Simulation summary

- Y₆N₅F, film, in (010) orientation,, about 10 Å thick ({110} on the underlying cubic axes): DFT-PBEsol a-axis length 5.948 Å, b lattice parameter 5.957 Å, mean nearest-neighbor separation 2.286 Å, distance between the outermost atomic planes 8.984 Å
- ZnSiO₃ (Amm2): rigid-ion Morse (force field) average volume per atom 12.7 Å³ per atom [expt.: ZnSiO3 (C2/c): volume 11.05 Å³/atom (diffraction)]
- LiBa₂PtO₆ (Fm-3m), neutral missing lithium atom, 40-atom cell: DFT (r2SCAN) average outward breathing displacement of the defect's nearest neighbours 0.037 Å, maximum atomic displacement in the host lattice 0.037 Å
- ramsdellite TiO2 (Pnma), P substituting for O (site 1 of 2), 1 in 16: hybrid DFT (HSE06) (remark: doubtful: it includes the strain energy of another functional's geometry) substitution energy E_sub 6.84 eV